Simulation summary

## zinc-blende GaSb [F-43m]
DFT-LDA results
bulk modulus B$_{0}$: 55 GPa
experimental value: bulk modulus = 57 GPa

## cubic AgCd [Pm$\bar{3}$m]
r2SCAN meta-GGA results
bulk modulus B$_{0}$: 88 GPa

## monoclinic Zn$_{2}$Cd$_{2}$Se$_{3}$Te [Pm]
PET-OMAD-S (machine-learned potential) results
bulk modulus B$_{0}$: 52 GPa

## cubic perovskite KMnF3 [Pm-3m]
GGA-PBEsol results
bulk modulus B$_{0}$: 69 GPa
experimental value: bulk modulus = 64 GPa (cubic perovskite, 298 K, Murnaghan equation of state fit, X-ray diffraction under pressure)

## orthorhombic InBAsSb [Pmm2]
MACE-MPA-0 (machine-learned potential) results
remark: doubtful: the cell is unstable against strain in DFT
bulk modulus B$_{0}$: 56 GPa

## trigonal In$_{6}$PAs$_{5}$ [P3m1]
PET-OMAD-S (machine-learned potential) results
bulk modulus B$_{0}$: 55 GPa

## orthorhombic CoRuH$_{3}$ [Cmcm]
MACE-MPA-0 (machine-learned potential) results
bulk modulus B$_{0}$: 170 GPa

## ZrZn3 [Pm-3m], on the lattice of TiZn3
GGA-PBEsol results
bulk modulus B$_{0}$: 176 GPa

## cubic Ti$_{4}$MnMgO$_{8}$ [F$\bar{4}$3m]
MACE-MPA-0 (machine-learned potential) results
bulk modulus B$_{0}$: 157 GPa

## AlB2-type TaB2 [P6/mmm]
GGA-PBEsol results
bulk modulus B$_{0}$: 320 GPa
experimental value: bulk modulus = 336.3 GPa (AlB2-type hexagonal, powder, equation of state from high-pressure X-ray diffraction)

## Pb4SSe2Te [Pmmm]
PET-OMat-S (machine-learned potential) results
bulk modulus B$_{0}$: 44 GPa

## monoclinic Bi$_{4}$SbO$_{4}$Br [C2/m]
MACE-MPA-0 (machine-learned potential) results
bulk modulus B$_{0}$: 67 GPa